Simulation summary

orthorhombic Ga$_{3}$PAs$_{2}$ (space group Imm2), (100) facet, 7.9 Å thick film
functional: HSE06@PBE
computed smallest direct gap: 1.921 eV

orthorhombic MoVTaTiSi$_{8}$ (space group Pmm2)
functional: PET-MAD-S 1.6 (machine-learned potential)
formation energy: -0.33 eV per atom

orthorhombic YSc$_{3}$InN$_{5}$ (yttrium scandium indium nitride) (space group Imm2)
functional: MACE-MPA-0 (machine-learned potential)
bulk modulus: 178 GPa

CaAgZn (space group C2/m), (001) surface, 15.9 Å film
functional: PBEsol
density of states within about 0.2 eV of the Fermi level: 0.518 states/eV per atom

dhcp aluminum (space group P6$_{3}$/mmc), (10$\bar{1}$0) facet, 4.9 Å thick film
functional: PBE
mean distance to the nearest neighbour: 2.762 Å
distance between the film's outermost nuclei: 3.186 Å
shortest distance between two atoms: 2.754 Å

SiO2 (space group Ima2), neutral O vacancy (site 3 of 3), 48-atom cell
functional: PBEsol
mean outward shift of the defect site's first shell of neighbours: -0.354 Å
largest shift of a host atom: 0.390 Å

trigonal FeCoNi intermetallic (space group P3m1)
functional: PBE
volume: 11.3 Å³ per atom

orthorhombic magnesium silicon nitride
functional: PBE+D3(BJ)
computed smallest direct gap: 4.436 eV
measured: MgSiN2 (Pna21): smallest direct gap = 6.35 eV (film, optical transmittance)

SnSeS, nanosheet
functional: PBEsol
remark: doubtful: the cell and its end members may not have kept one structure
energy of mixing from SnSe2 and SnS2 as such sheets: 3.807 meV/atom

orthorhombic PtGe$_{2}$ (platinum digermanide) (space group Pnnm), (010) facet, 15.5 Å thick film
functional: LDA
density of states within about 0.2 eV of the Fermi level: 0.454 states/eV per atom

baddeleyite-type TiO2 (space group P21/c), (001) surface, 5.0 Å film
functional: PBE
ionization energy: 7.43 eV
measured: TiO2 (P42/mnm): ionisation energy = 7.57 eV (single crystal, (001) face, UPS work function plus XPS valence-band edge)

trigonal Ta$_{6}$C$_{2}$N (space group P312), neutral C vacancy (V$_{C}$) (site 1 of 2), 27-atom cell, μ$_{i}$ = μ$_{i}$(pure element)
functional: PBE
remark: doubtful: it includes the strain energy of another functional's geometry
formation energy: 2.51 eV